crystal & symmetry & system & theory & remark & result \\
\hline
GaZn$_{4}$Ir$_{8}$Si$_{3}$ & P4/mmm, tetragonal & - & DFT (r2SCAN) & - & cell volume per atom 13.4 A^3/atom \\
NH4Cd2F5 & Pmmn & - & r²SCAN+rVV10 & - & E$_{form}$ -1.71 eV per atom \\
Sc2ZrGa & Pnma & interstitial N & DFT (r2SCAN) & - & E$_{bind}$ (single N interstitial) 4.14 eV; volume occupied by a single inserted N atom -1.0 Å3; difference in total cell magnetic moment (with minus without one interstitial N atom) 0.00 Bohr magnetons \\
P2S7 & P-1 & - & GW (G0W0 from r²SCAN) & - & theoretical energy gap 3.41 eV \\
ZnNi$_{4}$Zr & F-43m, cubic & - & DFT (r2SCAN) & - & shear elastic modulus 78 GPa; Young's modulus (Y) 205 GPa \\
KLaTi2Bi2O2 & P4/nmm & - & r²SCAN+rVV10 & - & cell volume per atom 21.9 A^3/atom \\
YbBe2N2 & I4/mcm & - & DFT (r2SCAN) & - & magnetic moment 0.00 μB per atom \\
ZnMgNd$_{2}$Sb$_{2}$O$_{2}$ & P-4m2, tetragonal & - & hybrid DFT (HSE06) & - & E$_{form}$ -1.86 eV per atom \\
InAu$_{2}$ & I4/mmm, tetragonal & - & DFT (r2SCAN) & - & bulk elastic modulus 98 GPa \\
CaTh4N4 & I4/m & - & DFT (r2SCAN) & - & E$_{form}$ -1.40 eV per atom \\
ZnNi$_{9}$La$_{4}$CsGe$_{10}$ & Cc, monoclinic & - & DFT (r2SCAN) & - & E$_{form}$ -0.58 eV per atom \\
AlCuTm$_{2}$ & P4/mmm, tetragonal & - & DFT (r2SCAN) & - & cell volume per atom 20.9 A^3/atom \\
B2Po2O7 & C2/m & (111) surface & DFT-PBEsol & perhaps lowered by a distortion & surface energy per unit area 0.27 J m⁻² \\
SnGdI$_{8}$O$_{23}$F & P1, triclinic & - & r²SCAN+rVV10 & - & D$_{calc}$ 5.07 g/cm³; energy relative to competing phases 54 meV/atom; atomization energy per atom 3.28 eV per atom \\
Al$_{2}$BeLa$_{2}$O$_{7}$ & P-42$_{1}$m, tetragonal & - & an estimate of Ce³⁺'s light (r²SCAN+U ΔSCF and a learned potential's force constants) & - & estimated Stokes shift of the Ce³⁺ emission 0.24 eV; estimated FWHM of each of the two Ce³⁺ emission bands at 300 K 206 meV \\
W2OsN & P63/mmc & (0001) surface & DFT (r2SCAN) & - & WF 5.76 eV \\
ReNbAlO$_{6}$ & Cmmm, orthorhombic & - & DFT (r2SCAN) & - & cell volume per atom 10.5 A^3/atom \\
SnBe$_{2}$SiN$_{4}$ & Pc, monoclinic & - & DFT (r2SCAN) & - & D$_{calc}$ 4.78 g/cm³; atomization energy per atom 5.24 eV per atom \\
CoNb$_{14}$B$_{30}$ & P6/mmm, hexagonal & - & DFT (r2SCAN) & - & shear elastic modulus 210 GPa; Young's modulus (Y) 507 GPa \\
Sc2TaC2Br & P-3m1 & - & DFT (r2SCAN) & - & E$_{form}$ -1.05 eV per atom \\
LiAlSi2As4 & Pmn21 & - & DFT (r2SCAN) & - & magnetic moment 0.00 μB per atom \\
Ni$_{3}$Co$_{3}$Ti$_{2}$ & Pmmm, orthorhombic & - & DFT (r2SCAN) & - & largest site-resolved magnetic moment 1.26 Bohr magnetons; net magnetization 0.33 T; absolute value of the spin polarization at E$_{F}$ 79 %; lowest energy among non-FM spin configurations, referenced to FM 18 meV per magnetic atom \\
NiReAsO7 & P-3 & (0001) surface & HSE06, as a correction to r²SCAN+U+rVV10 & - & HSE06 ionization potential 9.93 eV; HSE06 electron affinity of the most stable surface 5.33 eV \\
Cu$_{2}$Pt$_{6}$B & P-62m, hexagonal & - & DFT (r2SCAN) & - & theoretical energy gap 0.00 eV \\